Calculated properties

Q: What does DFT (PBE) give for hexagonal ZnTe (space group P6_3mc)?
A: The theoretical smallest direct gap is 1.096 eV.
In experiments on ZnTe (P63mc), the band gap is 2.3 eV (nanostructure, micro-photoluminescence of single nanowires at room temperature).

Task: estimate the PBE+D3 result for zincblende AlAs (space group F-43m) (-1% (001) biaxial strain).
Answer: theoretical smallest direct gap 2.041 eV
Measurements on unstrained AlAs (zincblende, F-43m) find a smallest direct gap of 3.02 eV (300 K).

Task: estimate the SCAN result for a 2D slab of ordered In0.5Ga0.5Se0.5Te0.5 (biaxial in-plane strain ε = +2.4%).
Answer: theoretical band gap 0.82 eV

Q: What does LAK give for TaSnS4 (space group P-6m2) (remark: doubtful: it includes the strain energy of another functional's geometry)?
A: The energy of formation is -0.63 eV/atom.

Q: What does DFT (PBEsol) give for lonsdaleite Si?
A: The shear modulus (Hill average) is 60.76 GPa, the Young's modulus (Hill average) is 149.8 GPa, the elastic constant C11 is 185.6 GPa, the elastic constant C12 is 53.58 GPa and the elastic constant C13 is 37.84 GPa.
Experimentally, Si (Fd-3m) has a shear modulus of 66.2 GPa. Experimentally, Si (diamond, Fd-3m) has a Young's modulus of 160 GPa.

Q: What does DFT (PBE) give for In5AlN6 (space group Cm)?
A: The theoretical band gap is 0.00 eV.

Q: What does HSEsol give for spinel ZnCr2S4?
A: The theoretical band gap is 1.58 eV.

Task: estimate the PW91 result for β-Ge3N4 (+1.2% (0001) biaxial strain).
Answer: mean electron mass 0.23 m_e